PET-OMat-S (machine-learned potential) run on ReNa2RbO4 (I-4) finished: volume per atom = 17.4 Å^3/atom
DFT (PBEsol) run on trinickel disulphide (Ni3S2) (Cmcm) finished: volume per atom = 11.7 Å^3/atom; vs experimental value: Ni3S2 (R32): volume 13.60 Å³/atom (diffraction)
DFT (PBEsol) run on Ga3AuZr2 (R-3m), +2.4% biaxial strain parallel to (11-20) finished: volume per atom = 17.6 Å^3/atom
r2SCAN meta-GGA run on SnSi2O6 (C222), at 5 GPa finished: volume per atom = 15.2 Å^3/atom
HSE06 hybrid DFT run on Nb5Ba2O9 (P4/mmm) finished: volume per atom = 13.2 Å^3/atom; vs experimental value: volume 13.29 Å³/atom (diffraction)
r²SCAN+D3(BJ) run on LiCuCl3 (Cmc21) finished: volume per atom = 19.7 Å^3/atom
N12 run on Zn3BeS3Se (Cm) finished: volume per atom = 18.5 Å^3/atom
DFT (PBEsol) run on In3N2As (I4/mmm) finished: volume per atom = 16.2 Å^3/atom
DFT (PBEsol) run on Bi2PbSr (P4/mmm) finished: volume per atom = 31.0 Å^3/atom
HSE06 hybrid DFT run on AgRbSiCl6 (P312), pressure: 1 GPa finished: volume per atom = 28.2 Å^3/atom
MACE-MPA-0+D3(BJ) (machine-learned potential) run on GeBr4 (I-42m), at 6 GPa finished: volume per atom = 26.5 Å^3/atom; vs experimental value: GeBr4 (P21/c) at ambient pressure: volume 34.68 Å³/atom (93 K, diffraction)
DFT (PBEsol) run on NiCo5Ir4 (P-6m2) finished: volume per atom = 12.2 Å^3/atom
HSE06 hybrid DFT run on Sn3TiS7Se (R3m), under uniaxial strain of -2% in the [0001] direction finished: volume per atom = 22.9 Å^3/atom
PET-OMAD-S (machine-learned potential) run on Ga4InPAs4 (R3m), pressure: 6 GPa finished: volume per atom = 21.5 Å^3/atom
DFT (PBEsol) run on ZnSnGe2O6 (R3), R3 configuration, 58% heteroatomic pairs finished: volume per atom = 11.1 Å^3/atom
r2SCAN meta-GGA run on Al2Ga2N3P (R3m), -1% biaxial strain parallel to (0001) finished: volume per atom = 12.6 Å^3/atom
DFT (PBEsol) run on Cu3O2 (R-3m) finished: volume per atom = 12.3 Å^3/atom
DFT (PBEsol) run on Al4Ga2P5As (Cm), +2% biaxial strain parallel to (001) finished: volume per atom = 21.2 Å^3/atom
SOGGA run on InTi3N (Pm-3m), -1% biaxial strain parallel to (001) finished: volume per atom = 14.2 Å^3/atom
revTPSS run on CdKRbO2 (I4mm) finished: volume per atom = 23.6 Å^3/atom
MACE-MPA-0 (machine-learned potential) run on Al4Ga2ZnLa (P4/mmm) finished: volume per atom = 19.2 Å^3/atom
MACE-MPA-0 (machine-learned potential) run on Sr2IrGa2 (C2/m) finished: volume per atom = 26.4 Å^3/atom
PET-OMAD-S (machine-learned potential) run on Zr2PbBa2O7 (I4/mmm), pressure: 10 GPa finished: volume per atom = 14.6 Å^3/atom
BEEF-vdW run on Ga3Cd (Cmmm), under uniaxial strain of +1% in the [010] direction finished: volume per atom = 21.0 Å^3/atom
r2SCAN meta-GGA run on Ta2Se3 (P21/m), -3% biaxial strain in the (001) plane finished: volume per atom = 19.6 Å^3/atom
r2SCAN meta-GGA run on ordered RuSi0.5Ge0.5 (P3m1) finished: volume per atom = 13.0 Å^3/atom
BEEF-vdW run on rubidium hydroselenide (RbHSe) (P21/m) finished: volume per atom = 31.9 Å^3/atom
DFT (PBEsol) run on α-tungsten monocarbide, under uniaxial strain of -1.2% in the [1-100] direction finished: volume per atom = 10.2 Å^3/atom; vs experimental value: unstrained WC (P-6m2): volume 10.38 Å³/atom (diffraction)
PET-OMAD-S (machine-learned potential) run on NbTa2ZrHfC5 (Imm2), +3% biaxial strain parallel to (001) finished: volume per atom = 12.0 Å^3/atom
r2SCAN meta-GGA run on AlAu4Ca5 (P4/mmm) finished: volume per atom = 24.0 Å^3/atom
DFT (PBEsol) run on LiNa2SbSe4 (I-4) finished: volume per atom = 26.6 Å^3/atom
r2SCAN meta-GGA run on Ni2RhW (I4/mmm), -0.5% biaxial strain parallel to (100) finished: volume per atom = 12.4 Å^3/atom